| Crystal | Space group | System | Method | Remark | top zone-centre optical mode [cm-1] | experiment |
|---|---|---|---|---|---|---|
| Ga3Al2AsSb4 | Imm2 | +0.75% uniaxial strain along [010] | HSE | without LO-TO splitting | 348 | - |
| Sn3HfO8 | P-4m2 | at 2.5 GPa | GGA-PBEsol | without LO-TO splitting | 756 | - |
| monoclinic HfMo2O8 | #15 | uniaxial strain ∥ [100]: +3% | PET-OMat-S (machine-learned potential) | without LO-TO splitting | 942 | - |
| RbRhF6 | R-3m | - | GGA-PBEsol | without LO-TO splitting | 635 | - |
| AsN2F5 | Immm | - | r2SCAN+D3(BJ) | without LO-TO splitting | 2419 | - |
| InPb | P4/mmm | on the lattice of InSn | GGA-PBEsol | without LO-TO splitting | 99 | - |
| NiCu2Sn4 | C2/m | +1% uniaxial strain along [001] | PET-OMat-S (machine-learned potential) | without LO-TO splitting | 216 | - |
| VOCl | C2/m | - | rVV10 | without LO-TO splitting | 529 | - |
| Sr2NbO4 | #139 | uniaxial strain ∥ [110]: +1% | MACE-MPA-0 (machine-learned potential) | without LO-TO splitting | 551 | - |
| wurtzite CdTe | P63mc | +3% biaxial strain in the (11-20) plane, other dimensions held | Stillinger-Weber (force field) | without LO-TO splitting | 162 | unstrained CdTe (F-43m): highest zone-centre phonon = 141 cm⁻¹ (Raman scattering) |
| Be5MgS4Te2 | #156 | - | GGA-PBEsol | without LO-TO splitting | 629 | - |
| ScZrRh2 | #225 | - | r²SCAN | without LO-TO splitting | 243 | - |
| InAl4P5 | #44 | +4.5% [100]/[001] shear strain | GGA-PBEsol | without LO-TO splitting | 446 | - |
| TlAlCl2F4 | #12 | - | PET-MAD-S 1.6 (machine-learned potential) | without LO-TO splitting | 645 | - |
| MgPbSn4Se6 | P2/m | +1.2% shear strain between [001] and [010] | GGA-PBEsol | without LO-TO splitting | 195 | - |
| Ti2GaC | #160 | - | GGA-PBEsol | without LO-TO splitting | 669 | - |
| MgZn2SeTe2 | #44 | +4.5% [100]/[010] shear strain | r²SCAN | without LO-TO splitting | 272 | - |
| NbCoRuSi2 | #119 | - | GGA-PBEsol | without LO-TO splitting | 544 | - |
| CdHg2STe2 | #21 | - | GGA-PBEsol | without LO-TO splitting | 213 | - |
| Ga3P2Sb | #8 | fixed Ga3As2Sb cell | r²SCAN | without LO-TO splitting | 336 | Ga3P2Sb (alloy, F-43m): highest zone-centre phonon = 335 cm⁻¹ (film, Raman scattering) |
| RbCdP | #194 | - | r²SCAN | without LO-TO splitting | 269 | - |
| Pt3Ag2 | #164 | - | r²SCAN | without LO-TO splitting | 174 | - |
| Hf2NbAlC4 | #47 | - | GGA-PBEsol | without LO-TO splitting | 721 | - |
| AuSn2 | #166 | +0.75% [11-20]/[0001] shear strain | GGA-PBEsol | without LO-TO splitting | 110 | - |
| HgZn2Te3 | #5 | - | PET-OMat-S (machine-learned potential) | without LO-TO splitting | 181 | - |
| CuHg2GaSe4 | #121 | - | BLYP+D3(BJ) | without LO-TO splitting | 239 | - |
| Mn2FeAl3 | #123 | +6.75% [001]/[110] shear strain | GGA-PBEsol | without LO-TO splitting | 401 | - |
| Ti6PdPb | #200 | - | PET-OMAD-S (machine-learned potential) | without LO-TO splitting | 274 | - |
| SrZrAu2 | #123 | - | HSE | without LO-TO splitting | 147 | - |
| Ni2AuCd | #123 | uniaxial strain ∥ [100]: +1% | PET-MAD-S 1.6 (machine-learned potential) | without LO-TO splitting | 223 | - |
| ScIn3AlN5 | R3m | - | r²SCAN | without LO-TO splitting | 746 | - |
| AlScIn2N4 | #10 | - | GGA-PBEsol | without LO-TO splitting | 635 | - |